Calculated properties

[PET-MAD-S 1.6 (machine-learned potential)] rutile SnO2 [P42/mnm], -0.75% biaxial strain in the (001) plane: volume per atom = 12.0 Å³/atom [experiment: unstrained SnO2 (P42/mnm): volume = 11.91 Å³/atom (diffraction)]
[PET-MAD-S 1.6+D3(BJ) (machine-learned potential)] trigonal Mg2BaP2 [P-3m1]: volume per atom = 24.7 Å³/atom
[DFT (LDA)] rocksalt ScS: volume per atom = 16.6 Å³/atom [experiment: volume = 17.23 Å³/atom (diffraction)]
[DFT (LDA)] trigonal AlInScN3 [P3m1], +2% uniaxial strain along [0001]: volume per atom = 10.6 Å³/atom
[DFT-PBEsol] tetragonal NbTi2CN2 [I4/mmm]: volume per atom = 9.9 Å³/atom
[DFT-r2SCAN] body-centered cubic Nb, at 3 GPa: volume per atom = 17.8 Å³/atom [experiment: Nb (Im-3m) at ambient pressure: volume = 17.98 Å³/atom (diffraction)]
[PET-OMat-S (machine-learned potential)] GaNb2C MAX phase: volume per atom = 14.8 Å³/atom
[DFT-r2SCAN] rocksalt MgS, -3% uniaxial strain along [110]: volume per atom = 17.2 Å³/atom [experiment: unstrained MgS (Fm-3m): volume = 17.61 Å³/atom (diffraction)]